Calculations on L12 FeNi₃(111) [Pm3̄m] (8.1 Å slab) with GGA-PBEsol yield a mean distance to the nearest neighbour of 2.418 Å, a distance between the film's outermost nuclei of 5.984 Å and a shortest distance between two atoms of 2.396 Å.
With GGA-PBE, we obtain for the (001) surface of Co2AlBi [P21] (5.0 Å film) a mean distance to the nearest neighbour of 2.423 Å, a distance between the film's outermost nuclei of 4.492 Å and a shortest distance between two atoms of 2.334 Å.
With optB88-vdW, we obtain for a 2D sheet of HfSe₂Te₂Zr [P2/m] (2-layer stack) a cleavage energy of 0.37 J/m².
Calculations on AlAsInSb [P3m1] with HSEsol yield a computed widest gap near the Fermi level of 0.685 eV and a computed gap between filled and empty levels of 0.685 eV.
With EAM (force field), we obtain for TiWCo4 [P-6m2] a volume of 12.9 Å³ per atom.
Calculations on MoNbW₂ [Cmm2] with revPBE yield a density of states within about 0.2 eV of the Fermi level of 0.418 states/eV per atom and a mean Fermi velocity of 7.274 10⁵ m/s.
Calculations on BC₂N(110) [P222₁] (5.1 Å slab) with GGA-PBE yield an electron affinity of 4.24 eV.
Calculations on MnFeCo [Fmm2] with GGA-PBEsol (remark: doubtful) yield a density of states within about 0.2 eV of the Fermi level of 1.585 states/eV per atom, a mean Fermi velocity of 2.345 10⁵ m/s and a spin polarisation near the Fermi level of 7.76 %.
With GGA-PBE, we obtain for Zn4Te3Se [P-43m] an energy of formation of -0.51 eV per atom.
Calculations on Cd₂STe₂Zn(112̄0) [P3m1] (6.5 Å slab) with GGA-PBEsol yield a computed smallest direct gap of 1.576 eV.
With r²SCAN, we obtain for TaMoCo6 [Amm2] (remark: doubtful) a spin polarisation near the Fermi level of -21.31 % and a largest spin moment on one atom of 0.739 μB.
With GGA-PBE, we obtain for AlAs₂B [R3m] a lattice constant a of 3.715 Å, a lattice constant c of 18.72 Å, a density of 4.177 g/cm³, a mean distance to the nearest neighbour of 2.196 Å and a shortest distance between two atoms of 2.084 Å.
Calculations on AlAsGaN [R3m] with GGA-PBEsol yield a density of states within about 0.4 eV of the Fermi level of 0.143 states/eV per atom.
With SevenNet-0 (machine-learned potential), we obtain for indium nitride a volume of 16.1 Å³ per atom. Experimentally, InN (P63mc) has a volume of 15.39 Å³/atom (diffraction).
With LDA, we obtain for Al₂AsIn₂N₃(010) [Cm] (7.0 Å slab) an electron affinity of 4.51 eV.
Calculations on Ga substituting for Si (next to 3 Mo, 5 Si and 2 W) in WMoSi4 [Imma] (1 in 24) with GGA-PBEsol (remark: doubtful) yield a density of states within about 0.4 eV of the Fermi level of 0.152 states/eV per atom.